MgCN2 (space group I-4m2) | PET-OMat-S (machine-learned potential) | volume per atom: 14 Å3/atom
Rh2CdHg3 (space group Cmmm), -1.5% uniaxial strain along [010] | PET-OMat-S (machine-learned potential) | volume per atom: 19 Å3/atom
Sn3S4Te2 (space group P-3m1) | rVV10 | volume per atom: 27 Å3/atom
SbSeCl (space group C2/m) | HSE06+D3(BJ) | volume per atom: 26 Å3/atom
Ni₄Ga₄SiGe (space group C2/m) | SOGGA | volume per atom: 13 Å3/atom
CdBi₂Te₂Se₂ (space group C2) | GGA-PBEsol | volume per atom: 30 Å3/atom
MgPt₂In (space group Pmm2) | GGA-PBEsol | volume per atom: 16 Å3/atom
Ta2Nb3VC3 (space group P3m1) | PET-OMAD-S (machine-learned potential) | volume per atom: 13 Å3/atom
ordered Ge₀.₅Sn₀.₅O₂ (space group Cmmm) | r2SCAN+rVV10 | volume per atom: 11 Å3/atom
HgZn₃Se₂Te₂ (space group R3m), +2% strain applied along the [11̄00] axis | GGA-PBEsol | volume per atom: 27 Å3/atom
ordered CdSe₀.₆Te₀.₄ (space group Imm2) | HSE | volume per atom: 31 Å3/atom
MgWSe₄ (space group P2/c) | GGA-PBEsol | volume per atom: 23 Å3/atom
Mg₂CdO₃ (space group Immm) | OFR2 | volume per atom: 11 Å3/atom
BaAuZn₂Ga (space group Imm2), under 2 GPa pressure | r2SCAN+SOC | volume per atom: 22 Å3/atom
rhombohedral Bi2Te3 (space group R-3m), -1.5% uniaxial strain along [11-20] | GFN1-xTB (tight binding) | volume per atom: 30 Å3/atom; vs observed: unstrained Bi2Te3 (R-3m): volume = 33.87 Å³/atom (diffraction)
In₃NAsSb (space group P3m1), -1% strain applied along the [11̄00] axis | r²SCAN | volume per atom: 26 Å3/atom
HfVTa₄Nb₄ (space group P1̄) | PET-OMAD-S (machine-learned potential) | volume per atom: 17 Å3/atom
Ba2Se3 (space group P-1) | GGA-PBEsol | volume per atom: 33 Å3/atom
Ta₃CuAl₂ (space group P2/m) | r²SCAN | volume per atom: 16 Å3/atom
AgInSn (space group Amm2) | GGA-PBEsol | volume per atom: 22 Å3/atom
CdZn₃S₂Se₂ (space group Amm2) | LDA | volume per atom: 21 Å3/atom
Pt₅Au (space group P4/mmm), under 15 GPa pressure | LDA | volume per atom: 14 Å3/atom
VAgAl₂ (space group P4/mmm) | HSE | volume per atom: 15 Å3/atom
W₂CoNi (space group Pmm2) | SevenNet-l3i5 (machine-learned potential) | volume per atom: 13 Å3/atom
TaNbMo₂P₄ (space group Pmm2) | GGA-PBEsol | volume per atom: 15 Å3/atom
Cu₂InGaS₄ (space group I4̄), -0.75% strain applied along the [110] axis | PET-OMAD-S (machine-learned potential) | volume per atom: 19 Å3/atom
TiTa₂AlC₂ (space group P6₃/mmc) | optPBE-vdW | volume per atom: 13 Å3/atom
TiCoSi (space group Pnma) | LDA | volume per atom: 12 Å3/atom
AcSBr (space group P4/nmm), +1.2% uniaxial strain along [001] | GGA-PBEsol | volume per atom: 31 Å3/atom
Y₂AlSi₂ (space group C2/m) | HSE | volume per atom: 20 Å3/atom; vs observed: Y2AlSi2 (Immm): volume = 20.17 Å³/atom (diffraction)
CoNi₂Ga (space group P4/mmm) | r²SCAN | volume per atom: 11 Å3/atom
MgHgGe₂As₄ (space group I4̄), -2.4% strain applied along the [001] axis | r2SCANh | volume per atom: 25 Å3/atom